When a neutral Co-on-Mn antisite defect in MnCo2Al4 [No. 166] (42-atom cell, from the pure elements) is calculated with PBEsol, the formation energy E_f is -0.38 eV.
When Ru substituting for Nb in A15 Nb3Pt [Pm-3n] (1 in 24) is calculated with PBEsol, the DOS near E_F (about ±0.4 eV) is 1.043 states/eV per atom.
When a (001) slab of ScZr2Bi [No. 63] (8.5 Å film) is calculated with r2SCAN, the average nearest-neighbor distance ⟨d_NN⟩ is 3.005 angstrom, the slab thickness between the outermost nuclei is 6.867 angstrom and the shortest interatomic distance is 2.981 angstrom.
We ran HSE06 on a neutral Ga vacancy in GaAl3Sb4 [Pm] (32-atom cell, from the pure elements) (remark: doubtful: it includes the strain energy of another functional's geometry) and found that its formation energy E_f is 3.34 eV.
We ran PBEsol on the (001) surface of Pt4NiCu4 [I4/mmm] (7.3 Å film) and found that its DOS near E_F (about ±0.2 eV) is 1.070 states/eV per atom.
When Tl2Cu2HfSe4 [No. 12] is calculated with HSE06, the calculated largest gap near E_F is 0.959 eV and the calculated occupied-unoccupied gap is 0.959 eV.
We ran r2SCAN+rVV10 on a (110) slab of TiTaNiAu [No. 99] (4.5 Å film) and found that its surface energy σ is 2.31 J m-2.
We ran r2SCAN+rVV10+SOC on Ba2MgCu3As4 [No. 115] and found that its DOS near E_F (about ±0.4 eV) is 0.213 states/eV per atom.
We ran PBEsol on a thin (001)-oriented layer of Ce2S3 (cerium sesquisulfide) (about 8 Å thick) and found that its cell length a is 3.971 angstrom, its lattice constant b is 7.335 angstrom, its average nearest-neighbor distance ⟨d_NN⟩ is 2.743 angstrom and its geometric thickness (center to center of the outermost atoms) is 7.011 angstrom.
When a sheet of NbSe2IBr [P-1] (4 layers) is calculated with HSE06+D3(BJ) (remark: doubtful), the orientationally averaged effective hole mass (harmonic average) is 1.964 m_e.
We ran HLE17 on a (100) slab of In2TiO3 [No. 62] (17.9 Å film) and found that its calculated band-gap energy is 1.47 eV.
We ran PET-OMAD-S+D3(BJ) (machine-learned potential) on Sn substituting for Si in Bi2Si2O7 [C2/m] (1 in 6) and found that its energy of substitution is 4.67 eV.
When Co2InSn2Pb [No. 65] is calculated with optB88-vdW (remark: doubtful: it includes the strain energy of another functional's geometry), the E_form is 0.07 eV/atom.
When BaSbSe2F [No. 14] is calculated with rVV10, the V/N is 27.7 Å³ per atom. Experimentally, BaSbSe2F (P-1) has a volume of 26.88 Å³/atom (293 K, diffraction).
We ran r2SCAN on an In substitutional on Zn (site 4 of 4) in Mg4Zn4S5Se3 [No. 156] (1 in 12) and found that its cell length a is 4.009 angstrom, its c is 26.15 angstrom, its mean dopant–neighbour distance over the 4 closest atoms is 2.641 angstrom and its atomic volume change ΔΩ/Ω_0 is 1.937 %.
We ran r2SCAN0 on a Pt substitutional on Ge (site 2 of 3) in wollastonite-type calcium metagermanate (1 in 6) (remark: doubtful) and found that its calculated largest gap near E_F is 2.973 eV.
When the (100) surface of RbHS [Cmcm] (7.3 Å film) is calculated with HSE06, the ionization potential (IP) is 4.92 eV.
When Zn3HgSe4 [No. 8] is calculated with PBEsol, the polycrystalline longitudinal elastic wave velocity v_l is 3.831 km/s, the polycrystalline transverse sound velocity is 1.930 km/s and the θ_D^el is 223.8 K.
We ran r2SCAN on Ca6Zn5Sn [No. 71] and found that its DOS near E_F (about ±0.4 eV) is 0.533 states/eV per atom.
We ran PBEsol on a thin (100)-oriented layer of Sc2AlN3 (about 11 Å thick ({211} on the underlying cubic axes), with Ga for the outermost Sc) and found that its DOS near E_F (about ±0.2 eV) is 0.447 states/eV per atom.
We ran PBEsol on the (100) surface of Ni5Sn [Cmmm] (3.7 Å film) and found that its surface energy σ is 2.06 J m-2.
When a Hf substitutional on Zr (site 2 of 2) in Zr4GaN2S [No. 187] (1 in 16) is calculated with HSE06, the energy of substitution is 0.17 eV.
We ran HSE06 on a neutral vacant N site in Mn3AgN [No. 115] (30-atom cell) and found that its DOS near E_F (about ±0.4 eV) is 0.266 states/eV per atom, its net spin magnetic moment per cell is 0.001 μB and its highest spin moment of any atom is 3.993 μB.
When a (110) slab of Pd8Si2P [No. 12] (7.7 Å film) is calculated with HSEsol, the DOS near E_F (about ±0.2 eV) is 0.267 states/eV per atom.
We ran MACE-MPA-0+D3(BJ) (machine-learned potential) on a neutral vacant O site (next to 2 Ti) in Pb2ZrTiO6 (PZT 50/50) [No. 99] (30-atom cell, from the pure elements) and found that its formation energy E_f is 4.83 eV.
When a (110) slab of Ti2MoAu [No. 123] (11.3 Å film) is calculated with HSEsol, the calculated band-gap energy is 0.00 eV.
When a Hf substitutional on Ta (4-fold site) in Ta5B2Ge [No. 69] (1 in 20) is calculated with PBEsol, the DOS near E_F (about ±0.4 eV) is 0.389 states/eV per atom.
When a (100) slab of RbK2NbO4 [No. 121] (8.9 Å film) is calculated with HISS, the electron affinity χ is 2.25 eV.
When the (110) surface of WMn2Si [Fm-3m] (10.1 Å film) is calculated with PBEsol+DMFT, the maximum dynamically screened moment of a d shell in the paramagnetic state is 0.966 μB, the instantaneous d-shell moment (maximum over sites) is 2.167 μB and the QP mass enhancement is 1.709.
When Mo4ReS8Se2 [No. 8] is calculated with rVV10, the V/N is 19.0 Å³ per atom.
When NiCo2Ge2 [No. 187] is calculated with MACE-MPA-0 (machine-learned potential) (remark: not the ground state), the isotropic shear modulus μ (Hill approximation) is 64.15 GPa, the Hill-averaged Young's modulus is 171.3 GPa, the single-crystal elastic constant C11 is 262.0 GPa, the single-crystal elastic constant C12 is 152.4 GPa, the single-crystal elastic constant C13 is 109.2 GPa and the single-crystal elastic constant C33 is 296.3 GPa.
When a F substitutional on O (site 7 of 8) in Ca2Ru3O8 [No. 1] (1 in 16) is calculated with r2SCAN, the cell length a is 4.975 angstrom, the lattice constant b is 6.239 angstrom, the c is 6.344 angstrom, the mean dopant–neighbour distance over the 2 closest atoms is 2.122 angstrom and the atomic volume change ΔΩ/Ω_0 is 0.636 %.